## 2H-GaP, +3% (11-20) biaxial strain
HSE results
calculated band gap: 1.89 eV
experiment: GaP (P63mc): band gap 2.19 eV (nanostructure, film, 10 K, photoluminescence excitation)

## YTiPt (P4/nmm, #129), in the unit cell of YScPt
WC results
calculated band gap: 0.00 eV